Calculated properties

At the GAM level, Ga2SbS4 (space group I4/m) shows a formation energy of -0.37 eV atom⁻¹.
At the r²SCAN level, CsK3Se2 (space group P-4m2) shows a formation energy of -1.27 eV atom⁻¹.
At the rVV10 level, AlGePS (space group P3m1) shows a formation energy of -0.53 eV atom⁻¹.
According to GFN1-xTB (tight binding), InGa2P2As (space group I-4m2) (at 2 GPa) (remark: without LO-TO splitting) has a maximum zone-center phonon frequency (no LO-TO splitting) of 352 1/cm.
At the HISS level, FMgO4Ru (space group C2/m) (remark: doubtful) shows a theoretical band gap of 2.06 eV.
At the HSE level, Au2Ge2Y (space group I4/mmm) (pressurized to 9 GPa) shows an electronic DOS in a window of about ±0.2 eV centered on the Fermi energy of 0.165 states/eV per atom.
According to SevenNet-l3i5 (machine-learned potential), Ag2HgSiTe4 (space group I-42m) has a volume of 32.7 A^3/atom.
According to r²SCAN, YPdGa6 (space group P4/mmm) has a formation energy of -0.47 eV atom⁻¹.
According to LDA, NbS (space group P-6m2) has a min. optical phonon freq. at Γ (imag. as negative) of 369.6 1/cm.
According to HSE, ZnTi5 (space group P-6m2) has a theoretical band gap of 0.00 eV.
According to GGA-PBEsol, Zn6TiO8 (space group Fm-3m) has an electron effective mass m* of 0.24 m₀.
According to HSE, H6LuOs (space group R-3m) (remark: doubtful: the result may have an error that comes from the set-up or the analysis) has a max. atomic spin moment ms of 0.447 μ_B.
According to GGA-PBEsol, CGa4N2O (space group I-42m) (lattice fixed to that of Al4CN2O) has a theoretical band gap of 1.99 eV.
According to r2SCAN+D3(BJ), C4N6 (space group Cmce) (pressurized to 6 GPa) (remark: without LO-TO splitting) has a maximum zone-center phonon frequency (no LO-TO splitting) of 2378 1/cm.
According to LDA, RbBiOTe (space group R3m) has a theoretical lowest direct bandgap of 1.056 eV.
At the PET-OMat-S (machine-learned potential) level, CoMn3 (space group Pm-3m) (remark: without LO-TO splitting) shows a maximum zone-center phonon frequency (no LO-TO splitting) of 258 1/cm.
At the r2SCAN-L level, Ca8CoPt (space group Fm-3m) shows a volume of 34.5 A^3/atom.
At the r2SCAN+D4 level, AlCd4InSi2Sr2 (space group C2) shows an electronic DOS in a window of about ±0.2 eV centered on the Fermi energy of 0.213 states/eV per atom.
According to r2SCAN+SOC, GeZr2 (space group I4/mcm) has a formation energy of -0.82 eV atom⁻¹.
According to GGA-PBEsol, GeN2Zn (space group R-3m) (remark: doubtful) has an εs of 58.5.
According to optB88-vdW, Co2RuW (space group P4/mmm) has a theoretical band gap of 0.00 eV.
At the GGA-PBEsol level, BaGa4La (space group P6/mmm) shows a formation energy of -0.61 eV atom⁻¹.
According to GGA-PBEsol, Cd3Zr (space group P4/mmm) has a formation energy of -0.12 eV atom⁻¹.
According to GGA-PBEsol, MgYZn2Hg (space group I-4m2) (remark: without LO-TO splitting) has a maximum zone-center phonon frequency (no LO-TO splitting) of 250 1/cm.
According to LDA, Pb3Se4Zn (space group P4/mmm) (remark: doubtful: it includes the strain energy of another functional's geometry) has a formation energy of -0.39 eV atom⁻¹.
At the PBEsol0 level, CdMgTe2 (space group P-4m2) shows a theoretical lowest direct bandgap of 2.832 eV.
According to GGA-PBEsol, CaZrGeO5 (space group P-1) has a formation energy of -2.80 eV atom⁻¹.
At the rSCAN level, CuPdSc2 (space group Fm-3m) shows a formation energy of -0.61 eV atom⁻¹.
According to AM05, NiP (space group Cmcm) has an average Fermi velocity of 6.311 10⁵ m/s.
According to r²SCAN, Bi2Ca2Cd (space group Cmc2_1) has a min. optical phonon freq. at Γ (imag. as negative) of 39.95 1/cm.
According to HSE, VCoSi (space group F-43m) has a volume of 12.8 A^3/atom. In experiments on VCoSi (Pnma), the volume is 12.23 Å³/atom (293 K, diffraction).
At the N12 level, CdHgSeTe3Zn2 (space group Cm) shows a volume of 29.9 A^3/atom.